Simulation summary

Within HSE06, Cu2InTe3 (Cc) is found to have a calculated energy band gap of 0.00 eV.
ZrTeSe (P3m1) was studied in r²SCAN+rVV10 (remark: without scattering by electrons), where its average lattice thermal conductivity κL at 300 K without isotope scattering (Boltzmann transport equation, r2SCAN) equals 7.07 W/m-K.
CsCoO2 (P21/c) was studied in r²SCAN+U+rVV10, where its volume equals 18.8 Å³/atom.
Within r2SCAN, Ac4GeSe3 (I4/mmm) is found to have a current spin polarization (I_maj − I_min)/(I_maj + I_min) of 0.00 %, a lowest plasma frequency ωp along any direction of 3.43 eV, a largest plasma energy ħω_p along any direction of 3.92 eV, a ρλ figure of merit of 24.7 10⁻¹⁶ Ω m², a product of bulk resistivity and mean free path along the most favourable axis of 22.9 10⁻¹⁶ Ω m² and a resistivity–mean free path product along the least favorable axis of 29.3 10⁻¹⁶ Ω m².
Chevrel-phase SmMo6S8 was studied in r²SCAN, from the optical spectrum, where its free-carrier plasma energy equals 1.45 eV.
Within Boltzmann equation in r²SCAN, with Cu's mass set to 32, 3R-CuScO2 (temperature: 300, mass of: Cu, mass: 32.0) is found to have a coherence fraction κC/(κP + κC) at 300 K from r2SCAN BTE calculations with one element's mass modified of 0.65 %, a relative weight of four-phonon processes in the scattering of heat-conducting phonons at 300 K after changing the mass of one atomic species (r2SCAN Boltzmann transport) of 16.8 %, a phonon mean free path at 50% cumulative lattice thermal conductivity at 300 K (BTE, r2SCAN, one element's mass changed) of 122.2 nm, an a-axis lattice thermal conductivity κ_lat at 300 K with mass substitution on one element (r2SCAN, phonon BTE) of 22.86 W/m-K, a phonon thermal conductivity along the b axis at T = 300 K from r²SCAN Boltzmann transport calculations with the mass of one atomic species modified of 22.86 W/m-K and a lattice thermal conductivity along the c axis at 300 K (BTE, r2SCAN, one element's mass modified) of 33.26 W/m-K.
Within r2SCAN, BaLa4Ag5 (P4/mmm) is found to have a formation energy of -0.25 eV atom⁻¹.
In the lab, MoO3 (orthorhombic alpha-MoO3, Pnma) shows a band gap of 3.2 eV. Within G0W0 with the Bethe-Salpeter equation (from r²SCAN), beta′-MoO3 (P21/c) is found to have a calculated optical band gap (G0W0-BSE) of 2.72 eV, a lowest G₀W₀-BSE excitation energy at Q = 0 of 2.72 eV and a calculated binding energy of the exciton associated with the optical gap of 0.36 eV.
Within r2SCAN, ZrNbP (Pnma) is found to have a width of the energy window where the principal components of Re ε differ in sign of 0.00 eV, a metric chroma (C*) of 4, a perceptual lightness L* of 78.6, an a* of -1, a CIELAB b* of 4 and a smallest principal plasma frequency ħω_p of 3.00 eV.
Within r2SCAN, Lu2Co3Al (R-3m) is found to have a formation energy of -0.30 eV atom⁻¹.
Within isotropic Eliashberg theory in r²SCAN, YAu6Si2 (P4/mmm) is found to have a superconducting transition temperature from isotropic Eliashberg theory of 0.8 K.
Ba2ZnAs2 (Ibam) was studied in G₀W₀@r²SCAN (with r²SCAN's spin-orbit coupling added), where its smallest direct bandgap in single-shot GW (G₀W₀) with spin–orbit effects equals 1.44 eV and its calculated Eg,dir − Eg (G0W0+SOC) equals 0.12 eV.
Within r²SCAN+rVV10, Li4CdIn3 (Im-3m) is found to have a plasma frequency ωp along a of 7.39 eV, a b-axis plasma frequency of 7.39 eV, a plasma energy along the c direction of 7.39 eV and a largest plasma energy ħω_p along any direction of 7.39 eV.
Sc2Fe3Al (P63/mmc) was studied in r2SCAN, where its compression modulus equals 103 GPa.
BaMg2P2 (P-3m1) was studied in an optimally tuned hybrid (PBE-based), where its tuned amount of Fock exchange in the short range equals 25.9 % and its Wannier spread Ω of the orbital used for tuning equals 3.30 Å².
Within r2SCAN, Hf2Ir5Si3 (Cmc21) is found to have a crystal density of 15.57 g/cm³, an energy above the lowest-energy combination of other phases of 72 meV/atom, an E_coh per atom of 7.15 eV atom⁻¹ and a density of states at the Fermi energy of 0.31 per eV per atom.
When Lu2Ge2O7 (P41212) is measured, the volume is 12.57 Å³/atom (diffraction). Within r2SCAN, Lu2Ge2O7 (C2/m) is found to have a volume of 13.6 Å³/atom.
Within r2SCAN, an ordered TiIn0.2Al0.8(001) slab (P4/mmm) is found to have a surface formation energy of 1.74 J/m2.
Within r²SCAN+D4, CCl2F2 (Fdd2) is found to have a crystal density of 2.05 g/cm³ and an energy above the lowest-energy combination of other phases of 27 meV/atom.
a Sr2AsBr(0001) slab (R-3m) was studied in r²SCAN+rVV10, where its ionisation energy equals 4.33 eV.
chalcopyrite CdSiAs2 (temperature: 300, mass of: Si, mass: 112.4) was studied in Boltzmann equation in r²SCAN+rVV10, with Si's mass set to 112.4, where its average lattice thermal conductivity at 300 K (BTE, r2SCAN) with the atomic mass of one element changed equals 8.07 W/m-K, its maximum directional κL at 300 K from the r2SCAN phonon Boltzmann transport equation with one element's mass modified equals 8.25 W/m-K, its lowest directional κL at 300 K (r2SCAN, phonon BTE, mass of one element altered) equals 7.71 W/m-K, its lattice thermal conductivity anisotropy κ_max/κ_min at 300 K with one element's mass changed (BTE, r2SCAN) equals 1.07, its isotopically pure average lattice thermal conductivity at 300 K (r2SCAN, BTE, one element's mass changed) equals 8.15 W/m-K and its average phonon linewidth-to-frequency ratio at 300 K from the r2SCAN Boltzmann transport equation with the mass of one element modified equals 1.20 %.
Within PBEsol+U, on the structure from r²SCAN, SrFeTeO6 (C2) is found to have an electronic part of the relative permittivity (εel) of 5.17.
Within r²SCAN+U, Pr2CuFeO6 (P21/c) (gap: HSE06, wavelength: 589, thickness: 30) (remark: 4f levels left out) is found to have a calculated Kane energy at the minimum direct band gap of 1.04 eV.
Ga2GeTe (I-42d) (temperature: 300) was studied in Boltzmann equation in r²SCAN+rVV10, where its average lattice thermal conductivity at 300 K from the Boltzmann transport equation with r2SCAN equals 10.56 W/m-K, its κ_lat along the lowest-conductivity axis (T = 300 K, BTE, r²SCAN) equals 9.55 W/m-K, its κL anisotropy (max/min) at 300 K from the r²SCAN phonon BTE equals 1.16, its average relative linewidth ⟨Γ/ω⟩ at 300 K from the r2SCAN phonon Boltzmann equation equals 0.90 % and its relative coherence contribution to the lattice thermal conductivity at 300 K (BTE, r2SCAN) equals 1.00 %.
Within r2SCAN, antiperovskite Er3TlC is found to have a compression modulus of 90 GPa.
BaCaMgP2 (Cmc21) was studied in r²SCAN+rVV10, where its formation energy equals -1.28 eV atom⁻¹.
KAlSb4 (Pnma) was studied in derived from AMSET without the carriers' screening of phonons (r²SCAN's bands fitted to HSE06's, with spin-orbit coupling), and from the phonons' Boltzmann equation (r²SCAN+rVV10), where its maximum p-type thermoelectric figure of merit at 600 K (κL scaled from 300 K) equals 0.683.
In experiments on Ba4Ta2O9 (P63/m), the volume is 17.83 Å³/atom (diffraction). Within r²SCANh, Ba4Ta2O9 (P-6) is found to have a volume of 17.3 Å³/atom.
a Hf4GaSi(101) slab (P4/mcc) was studied in r2SCAN, where its surface formation energy equals 2.14 J/m2.
ordered In0.5Al0.5N (I-42d) was studied in r2SCAN, where its compression modulus equals 173 GPa.
Within r2SCAN, ScMo (Pm-3m) is found to have a crystal density of 6.23 g/cm³, an energy above the lowest-energy combination of other phases of 433 meV/atom, an E_coh per atom of 4.40 eV atom⁻¹ and a density of states at the Fermi energy of 1.42 per eV per atom.
Within r²SCAN+rVV10, a MgB2O4(101) slab (Pbcn) is found to have a surface formation energy of 0.72 J/m2.